First-principles data

KBaB₅O₉ (P2₁/c)
functional: PBE+D3
mean atomic volume: 12 Å³/atom
expt.: volume 12.29 Å³/atom (296 K, diffraction)

titanium(IV) chloride (P2₁/c)
functional: DFT (PBEsol)
mean atomic volume: 34 Å³/atom
expt.: volume 29.62 Å³/atom (150 K, diffraction)

AuCu3-type LuPd₃
functional: r²SCAN+D3
mean atomic volume: 16 Å³/atom
expt.: volume 16.35 Å³/atom (diffraction)

D-type erbium(III) sulfide
functional: hybrid DFT (HSE06)
mean atomic volume: 23 Å³/atom
expt.: volume 22.95 Å³/atom (diffraction)

1T-tin disulfide
functional: HSE06+D3
mean atomic volume: 22 Å³/atom

pseudowollastonite-type strontium metasilicate
functional: hybrid DFT (HSE06)
mean atomic volume: 15 Å³/atom
expt.: volume 14.92 Å³/atom (293 K, diffraction)

chromium(II) orthosilicate (Fddd)
functional: LAK
mean atomic volume: 11 Å³/atom
expt.: volume 10.89 Å³/atom (diffraction)

stannite copper cadmium tin selenide
functional: BEEF-vdW
mean atomic volume: 26 Å³/atom
expt.: volume 24.26 Å³/atom (diffraction)

zinc-blende GaSb (F-43m)
functional: HSE06+D3
mean atomic volume: 28 Å³/atom

3R-copper gallium oxide
functional: vdW-DF-cx
mean atomic volume: 11 Å³/atom
expt.: volume 11.32 Å³/atom (diffraction)

C15 ZrCo₂ (Fd-3m)
functional: r²SCAN+D4
mean atomic volume: 14 Å³/atom
expt.: volume 13.89 Å³/atom (diffraction)

cesium triborate (P2₁2₁2₁)
functional: revPBE
mean atomic volume: 15 Å³/atom
expt.: volume 13.49 Å³/atom (diffraction)

orthorhombic heptachromium tricarbide
functional: BLYP
mean atomic volume: 10 Å³/atom
expt.: volume 9.63 Å³/atom (diffraction)

orthorhombic perovskite silver niobate (Pbcm)
functional: vdW-DF-cx
mean atomic volume: 12 Å³/atom
expt.: volume 12.15 Å³/atom (292 K, diffraction)

tantalum tetrachloride (C2/m)
functional: hybrid DFT (HSE06)
mean atomic volume: 31 Å³/atom
expt.: volume 24.57 Å³/atom (diffraction)

ytterbium orthovanadate (I4₁/amd)
functional: vdW-DF2
mean atomic volume: 14 Å³/atom
expt.: volume 12.87 Å³/atom (diffraction)

zircon-type BVO
functional: DFT (PBEsol)
mean atomic volume: 14 Å³/atom
expt.: volume 14.63 Å³/atom (diffraction)

neodymium hexaboride (Pm-3m)
functional: r²SCAN+D3
mean atomic volume: 10 Å³/atom
expt.: volume 10.05 Å³/atom (diffraction)

ytterbium(II) chloride (Pbca)
functional: r²SCAN+rVV10
mean atomic volume: 24 Å³/atom
expt.: volume 25.61 Å³/atom (diffraction)

chalcopyrite silver aluminum telluride
functional: revTPSS
mean atomic volume: 30 Å³/atom
expt.: volume 29.31 Å³/atom (diffraction)

CsGdHgSe3 (Cmcm)
functional: DFT (r2SCAN)
mean atomic volume: 32 Å³/atom
expt.: volume 30.58 Å³/atom (153 K, diffraction)

LiSrBO3 (P21/c)
functional: vdW-DF3-opt2
mean atomic volume: 12 Å³/atom
expt.: volume 11.64 Å³/atom (diffraction)

Zn₂Mo₃O₈ (P6₃mc)
functional: hybrid DFT (HSE06)
mean atomic volume: 11 Å³/atom
expt.: volume 11.03 Å³/atom (293 K, diffraction)

fcc Ca (Fm-3m)
functional: revTPSS
mean atomic volume: 42 Å³/atom
expt.: volume 43.34 Å³/atom (diffraction)